First-principles data

With DFT (r2SCAN), we obtain for Ta6Ir5Ru3Al2 (I4mm) a volume per atom of 15.3 A^3/atom.
Calculations on Pd3Ti5 (P4/mmm) with DFT-PBEsol yield a volume per atom of 15.4 A^3/atom.
With hybrid DFT (HSE06), we obtain for In4LaSr3 (P4/mmm) a volume per atom of 33.0 A^3/atom.
With r2SCAN+SOC, we obtain for Al2Ga2Yb (I4/mmm) a volume per atom of 18.9 A^3/atom.
With MEAM (force field), we obtain for fcc platinum a volume per atom of 15.0 A^3/atom. Experimentally, it has a volume of 15.09 Å³/atom (diffraction).
Calculations on Ba2CoN2 (I4/mmm) with DFT-PBEsol yield a volume per atom of 20.4 A^3/atom.
Calculations on Ni4HfP2 (P42/mnm) with DFT (r2SCAN) yield a volume per atom of 11.9 A^3/atom.
With DFT (r2SCAN), we obtain for Fe6YSi6 (P6/mmm) a volume per atom of 13.0 A^3/atom.
With DFT-PBEsol, we obtain for CoPt2Ni (I4/mmm) a volume per atom of 12.9 A^3/atom.
Calculations on Ta5Se4 (I4/m) with PET-MAD-S 1.6 (machine-learned potential) yield a volume per atom of 18.4 A^3/atom.
Calculations on TaNb2Mo9 (Immm) with optPBE-vdW yield a volume per atom of 16.4 A^3/atom.
With MACE-MPA-0 (machine-learned potential), we obtain for Pt6ScMg (P4/mmm) a volume per atom of 15.9 A^3/atom.
With DFT (r2SCAN), we obtain for trirutile nickel antimonate a volume per atom of 11.1 A^3/atom.
With PBE0-1/3, we obtain for Pt4Se3SO16 (Imm2) a volume per atom of 11.7 A^3/atom.
Calculations on ZnHgBe2Te4 (P3m1) with hybrid DFT (HSE06) yield a volume per atom of 27.0 A^3/atom.
With DFT-PBEsol, we obtain for Rb2LiCoCl6 (P-3m1) a volume per atom of 24.1 A^3/atom.
With DFT-PBEsol, we obtain for Ag4Cu (Immm) a volume per atom of 15.7 A^3/atom.
Calculations on Sn4Cu6Pd5Co (Fmmm) with hybrid DFT (HSE06) (remark: doubtful) yield a volume per atom of 15.1 A^3/atom.
With DFT (LDA), we obtain for AlRuCa2O6 (Fm-3m) (remark: not the ground state; doubtful) a volume per atom of 10.4 A^3/atom.
Calculations on Cd6S5Te (C2) with PET-MAD-S 1.6 (machine-learned potential) yield a volume per atom of 26.8 A^3/atom.
Calculations on Li2RbCs3Sb2 (Pm) with DFT-PBEsol yield a volume per atom of 40.9 A^3/atom.
Calculations on BiFeO4 (I41md) with DFT-PBEsol yield a volume per atom of 12.3 A^3/atom.
With DFT-PBEsol, we obtain for MgHfTiO5 (Cmc21) a volume per atom of 12.2 A^3/atom.
With PET-OMAD-S (machine-learned potential), we obtain for YSc2Pd4Zn (R-3m) a volume per atom of 17.5 A^3/atom.